Ag2HgPbS2Te2 (Aem2, orthorhombic) by PET-OMat-S (machine-learned potential) → volume 30.7 Å³ per atom
beta-USi2, ε_biax = +1% in the (10-10) plane by DFT (r2SCAN) → volume 18.2 Å³ per atom; vs lab value: unstrained USi2 (P6/mmm): volume = 20.08 Å³/atom (diffraction)
Ti-Mo compound Ti2Mo5 (R-3m, rhombohedral) by MACE-MPA-0 (machine-learned potential) → volume 15.9 Å³ per atom
barium magnesium copper arsenide Ba3Mg2Cu2As4 (P-3m1, trigonal) by hybrid DFT (HSE06) → volume 26.0 Å³ per atom
In3Ga4SbAs6 (Cm, monoclinic), ε_biax = +2% in the (001) plane by PET-OMat-S (machine-learned potential) → volume 27.9 Å³ per atom
Fe-Ni-Pd compound FeNi5Pd (Imm2, orthorhombic) by DFT (PBEsol) → volume 11.2 Å³ per atom
lead hafnium oxide Pb2Hf7O16 (R-3, rhombohedral) by DFT (PBEsol) → volume 12.4 Å³ per atom
C14H10Cl4FeO2S7 (P-1), at 4 GPa by r2SCAN+D3(BJ) → volume 11.8 Å³ per atom; vs lab value: C14H10Cl4FeO2S7 (P-1) at ambient pressure: volume = 14.71 Å³/atom (296 K, diffraction)
titanium niobium molybdenum oxide TiNbMo2O6 (R3, rhombohedral), 2.5 GPa by DFT (r2SCAN) → volume 11.0 Å³ per atom
C10H4N2S2 (P2_1/c, monoclinic) by HSE06+D3(BJ) → volume 12.3 Å³ per atom; vs lab value: volume = 12.86 Å³/atom (293 K, diffraction)
BaIn2 (P6/mmm) by PET-OMAD-S (machine-learned potential) → volume 33.1 Å³ per atom
V4ZnC2As (P-6m2), -0.75% uniaxial strain along [11-20] by DFT (PBEsol) → volume 11.6 Å³ per atom